{"formula": "MgVO3", "sg": "Cmcm", "case": "-0.8% biaxial strain in the (100) plane", "xc": "r²SCAN", "lowest optical phonon at the zone centre (negative if imaginary) [cm⁻¹]": 85.01}
{"formula": "MgZn2Se3", "sg": "Pmn21", "xc": "GGA-PBEsol", "lowest optical phonon at the zone centre (negative if imaginary) [cm⁻¹]": 41.64, "mean electronic relative permittivity": 6.397, "mean lattice thermal conductivity at 300 K [W/(m K)]": 10.66, "mean lattice thermal conductivity at 300 K with a single isotope of each element [W/(m K)]": 11.05, "long-wavelength refractive index (mean over directions)": 2.529, "observed": "MgZn2Se3 (alloy, P63mc): thermal conductivity 2.287 W/(m K) (295 K, photopyroelectric calorimetry)"}
{"formula": "Li2AlIrO4", "sg": "P2/m", "xc": "PET-OMat-S (machine-learned potential)", "lowest optical phonon at the zone centre (negative if imaginary) [cm⁻¹]": 118.5}
{"formula": "Ti5Ta", "sg": "P-1", "xc": "EAM (force field)", "lowest optical phonon at the zone centre (negative if imaginary) [cm⁻¹]": 41.91}
{"formula": "MgCdSTe", "sg": "P3m1", "case": "+1% uniaxial strain along [0001], other dimensions held", "xc": "HSEsol", "lowest optical phonon at the zone centre (negative if imaginary) [cm⁻¹]": 41.34}
{"formula": "Ni5Pb", "sg": "R32", "xc": "SevenNet-0 (machine-learned potential)", "lowest optical phonon at the zone centre (negative if imaginary) [cm⁻¹]": 40.48}
{"formula": "CuAl2-type AgIn2", "case": "at 1 GPa", "xc": "HISS", "lowest optical phonon at the zone centre (negative if imaginary) [cm⁻¹]": 55.44}
{"formula": "Zr3TiP2S4", "sg": "Pm", "xc": "HSE06+D3(BJ)", "lowest optical phonon at the zone centre (negative if imaginary) [cm⁻¹]": 112.0}
{"formula": "NaAgCdGeSe4", "sg": "I-4", "case": "+1% uniaxial strain along [100], other dimensions held", "xc": "r²SCAN", "lowest optical phonon at the zone centre (negative if imaginary) [cm⁻¹]": 30.27}
{"formula": "HfTi2S6", "sg": "P-31m", "xc": "r2SCAN+D3(BJ)", "lowest optical phonon at the zone centre (negative if imaginary) [cm⁻¹]": 71.87}
{"formula": "TaNb2N3", "sg": "P4/mmm", "xc": "r²SCAN", "lowest optical phonon at the zone centre (negative if imaginary) [cm⁻¹]": 139.3}
{"formula": "La2PdCuAl4", "sg": "Amm2", "xc": "HSE", "lowest optical phonon at the zone centre (negative if imaginary) [cm⁻¹]": 80.95}
{"formula": "Sr2Bi2O7", "sg": "Imma", "case": "+0.5% biaxial strain in the (010) plane", "xc": "r²SCAN", "lowest optical phonon at the zone centre (negative if imaginary) [cm⁻¹]": 55.96}
{"formula": "CdZn3Se3Te", "sg": "Pmm2", "case": "+2.4% uniaxial strain along [010]", "xc": "HSE", "lowest optical phonon at the zone centre (negative if imaginary) [cm⁻¹]": 48.15}
{"formula": "Rb2CaThO4", "sg": "P2/m", "case": "+3.6% biaxial strain in the (010) plane", "xc": "r²SCAN", "lowest optical phonon at the zone centre (negative if imaginary) [cm⁻¹]": 32.39, "mean electronic relative permittivity": 3.283, "long-wavelength refractive index (mean over directions)": 1.812}
{"formula": "Nb3Fe", "sg": "Fm-3m", "xc": "r²SCAN", "remark": "doubtful: a missing or small moment may come from starting with too little spin, or none", "lowest optical phonon at the zone centre (negative if imaginary) [cm⁻¹]": 209.3}